Crystal; Space group; Case; Theory; Remark; Result; observed
Sc2Te3; Fddd; (001) surface, 6.1 Å film; HSE06 hybrid DFT; -; "avg. NN distance r_NN 2.820 angstrom; geometric slab thickness excluding atomic radii 4.198 angstrom; shortest interatomic distance 2.780 angstrom"; -
Cd5STe4; Cm; (010) surface, 9.0 Å film; DFT-LDA; doubtful: it includes the strain energy of another functional's geometry; E_surf 0.42 J/m^2; -
MnFeCoNi; I-4m2; -; MACE-MPA-0 (machine-learned potential); -; "isotropic shear modulus μ (Hill approximation) 75.56 GPa; aggregate Young's modulus Y (VRH) 189.4 GPa; elastic stiffness c11 175.7 GPa; elastic stiffness c12 70.25 GPa; elastic stiffness c13 123.2 GPa; elastic stiffness c33 211.1 GPa"; MnFeCoNi (Fm-3m): shear modulus 77 GPa (polycrystal)
CsMnBr3; P63/mmc; -; DFT (PBEsol); not the ground state; largest local spin magnetic moment μ_spin 4.457 μB; ordered moment 3.3 μB (for Mn, extrapolated to 0 K, by neutron scattering)
HfSnGe2O8(010); Imm2; d_slab = 9.9 Å; SG4; -; ionization potential 6.90 eV; -
Ru6NiAl7; R-3; -; r2SCAN+SOC; -; density of states within about 0.4 eV of the Fermi energy 0.645 states/eV per atom; -
TiAg3Zn12; P4/mmm; -; r2SCAN meta-GGA; -; density of states within about 0.4 eV of the Fermi energy 0.314 states/eV per atom; -
hexagonal ZnTiO3; -; Ag on the Ti site (AgTi), 1 out of 8; vdW-DF-cx; doubtful: it includes the strain energy of another functional's geometry; substitution energy 11.32 eV; -